DFT results

Rh2LiSi in Fm-3m was studied in DFT (PBEsol), where its lowest optical phonon at the zone centre (negative if imaginary) equals 228.3 cm⁻¹.
Within mBEEF, MgCdZn2S4 in P-42m is found to have a formation energy of -1.03 eV/atom.
Within rev-vdW-DF2, Cd2Hg2SeTe3 in Pmm2 is found to have a bulk modulus of 38 GPa.
BaNaAs in F-43m was studied in hybrid DFT (HSE06), where its computed band gap equals 1.57 eV.
Ba3Sc2S6 in I4/mmm was studied in DFT (PBEsol), where its lowest optical phonon at the zone centre (negative if imaginary) equals 43.72 cm⁻¹.
BiGaS3 in P21/m was studied in r2SCAN-L, where its mean electron effective mass equals 0.47 m_e.
Within PET-OMAD-S+D3(BJ) (machine-learned potential), MgPbSSe in C2/m is found to have a volume of 21.9 Å³/atom.
In2RuFeSc2 in Amm2 (+3.6% uniaxial strain along [100], other dimensions held) was studied in DFT-LDA, where its energy relative to the unstrained cell equals 15.25 meV/atom and its uniaxial stress, positive in tension equals 7.773 GPa.
WTiS2Te2 in P-6m2 (+2% uniaxial strain along [11-20]) was studied in optB88-vdW, where its volume equals 22.5 Å³/atom.
Ag2CdGeS4 in I-42m (-1% uniaxial strain along [100]) was studied in PBEsol+D3(BJ), where its computed smallest direct gap equals 0.549 eV. Experiment gives unstrained Ag2CdGeS4 (Pna21) a band gap of 2.32 eV (UV/vis/NIR diffuse reflectance).
Within BEEF-vdW, KHS (potassium hydrosulfide) in P21/m (+2.4% biaxial strain in the (001) plane, other dimensions held) is found to have an energy relative to the unstrained cell of 2.514 meV/atom and a mean in-plane stress, positive in tension of 0.750 GPa.
Within DFT (r2SCAN), ordered Mg0.5Zn0.5Se0.5S0.5 in Pna21 is found to have a static dielectric constant of 7.7.
KNO2 (potassium nitrite) in Imm2 was studied in hybrid DFT (HSE06), where its volume equals 19.0 Å³/atom. As measured, KNO2 (Cm) has a volume of 18.41 Å³/atom (diffraction).
Mn3Mg3Se4Te2 in P3m1 (+3% biaxial strain in the (0001) plane) was studied in DFT (PBEsol) (remark: not the ground state), where its volume equals 28.2 Å³/atom.
ordered AlP0.25As0.25Sb0.5 in Amm2 was studied in PET-OMAD-S (machine-learned potential), where its formation energy equals -0.26 eV/atom.
CuAuBa2 in Fm-3m (on the lattice of Ca2AuCu) was studied in hybrid DFT (HSE06), where its density of states within about 0.2 eV of the Fermi level equals 0.677 states/eV per atom and its mean Fermi velocity equals 5.663 10⁵ m/s.